Calculated properties

Within SOGGA11-X, CdHgS8Si2Tl4 (space group P-42m, #111) (remark: doubtful) is found to have an extinction coefficient at 589 nm of 0.000.
Within DFT-LDA, Ag3BrSe3Te (space group R3m, #160) is found to have a computed band gap of 0.5 eV.
Hf4MoNbSe6Te6 (space group P1, #1) was studied in r²SCAN+rVV10, where its volume equals 27 Å³ per atom.
Within r2SCAN meta-GGA, CCdHfZr (space group Amm2, #38) (shear strain of +3.38% between the [100] and [010] directions) is found to have a mean distance to the nearest neighbour of 2.396 Å, a shortest distance from Zr to its first shell of neighbours of 2.243 Å and a longest distance from Zr to its first shell of neighbours of 2.331 Å.
Within DFT-LDA, Mn2IrCo2PtAl2 (space group P-4m2) is found to have a net magnetic moment of 1.1 μB per atom.
Within rMS-RPBEl, CrH3 (chromium trihydride) (space group Pm-3m, #221) is found to have a volume of 5 Å³ per atom.
hexagonal diplatinum silicide was studied in MACE-MPA-0 (machine-learned potential), where its volume equals 15 Å³ per atom. In the lab, Pt2Si (I4/mmm) shows a volume of 15.49 Å³/atom (diffraction).
Cl6MnNa2Zn (space group R3, #146) was studied in r2SCAN meta-GGA, where its largest spin moment on one atom equals 4.402 μB.
AsLa4Te7 (space group P-4m2, #115) was studied in SG4, where its computed band gap equals 0.0 eV.
Within DFT-LDA, NbTe2 (space group Pa-3) (remark: doubtful: it includes the strain energy of another functional's geometry) is found to have an energy relative to the C2/m structure of 414.5 meV/atom.
Within r2SCAN meta-GGA, Cu2ZnSiS4 (copper zinc silicon sulfide) (space group Pmn2_1, #31) (uniaxial strain ∥ [010]: +4.5%) is found to have a longest distance from Si to its first shell of neighbours of 2.156 Å and a mean transverse strain of -1.254 %.
CuLi5O2Te (space group P4/mmm, #123) was studied in GGA-PBEsol (remark: doubtful), where its hole mass (harmonic mean over directions) equals 0.413 m_e.
Within GGA-PBEsol, C2HfTi2 (space group P3m1, #156) (pressure: 5 GPa) is found to have a volume of 13 Å³ per atom.
CdO2Sn (space group Pmn2_1, #31) was studied in r²SCAN+rVV10, where its longest distance from Sn to its first shell of neighbours equals 2.167 Å.
As2In5N3 (space group R3m, #160) was studied in MACE-MPA-0 (machine-learned potential), where its formation energy equals 0.1 eV per atom.
CuFePb (space group P4/nmm, #129) was studied in GGA-PBEsol, where its lowest optical phonon at the zone centre (negative if imaginary) equals 65.23 cm⁻¹.